DFT results

antifluorite Li₂Se was studied in r2SCAN+D4, where its calculated energy band gap equals 3.45 eV.
Within HSE06, Ga1 N3 Sc2 in P3̄m1, No. 164 is found to have a calculated energy band gap of 1.88 eV.
Al1 Cu2 Ti1 in Fm3̄m, No. 225 (at a pressure of 16 GPa) was studied in r²SCAN, where its calculated energy band gap equals 0.00 eV.
Within LDA, Al2BP3 in I-4m2 is found to have a calculated energy band gap of 0.73 eV.
Within HSE06, cubic GaAs is found to have a calculated energy band gap of 1.42 eV. When it is measured, the band gap is 1.42 eV (zincblende, 300 K, spectroscopic ellipsometry).
CuAu-ordered GaP₀.₅As₀.₅ was studied in GW (G₀W₀@PBE), where its calculated energy band gap equals 1.64 eV. Experiment gives GaP0.5As0.5 (alloy, F-43m) a band gap of 2.0 eV (300 K).
Within WC, ordered Ta₀.₅Nb₀.₅P in Pc, No. 7 is found to have a calculated energy band gap of 0.00 eV.
Within BLYP+D3, Al2 As1 Ga1 P2 in I4̄m2, No. 119 is found to have a calculated energy band gap of 1.75 eV.
Within revPBE, hcp Re in P63/mmc (+2.4% biaxial strain in the (0001) plane, other dimensions held) is found to have a calculated energy band gap of 0.00 eV. Measurements on unstrained Re (P63/mmc) find a band gap of 0 eV (a metal, no gap).
Ir2 Ta1 Ti1 in P4/mmm, No. 123 was studied in PBE, where its calculated energy band gap equals 0.00 eV.
Within vdW-DF-cx, fcc Cu (-1.6% equibiaxial strain in (001)) is found to have a calculated energy band gap of 0.00 eV. Measurements on unstrained Cu (Fm-3m) find a band gap of 0 eV (a metal, no gap).
Within LDA, ordered Sc₀.₅Al₀.₅N in P3m1, No. 156 (+1.2% equibiaxial strain in (0001)) is found to have a calculated energy band gap of 3.16 eV.
Within WC, AlBN2 in P-4m2 (+4.5% biaxial strain in the (001) plane, other dimensions held) is found to have a calculated energy band gap of 2.79 eV.
Within PBE+SOC, zinc-blende CdS ([111] axis strained by +3.6%, remaining dimensions unchanged) is found to have a calculated energy band gap of 0.97 eV. When unstrained CdS (sphalerite, F-43m) is measured, the band gap is 2.4 eV.
Within PBE0, Be2 Mg1 N2 in P3̄m1, No. 164 is found to have a calculated energy band gap of 6.12 eV.
In2 N4 Sc1 Y1 in P4mm, No. 99 was studied in HSEsol, where its calculated energy band gap equals 1.57 eV.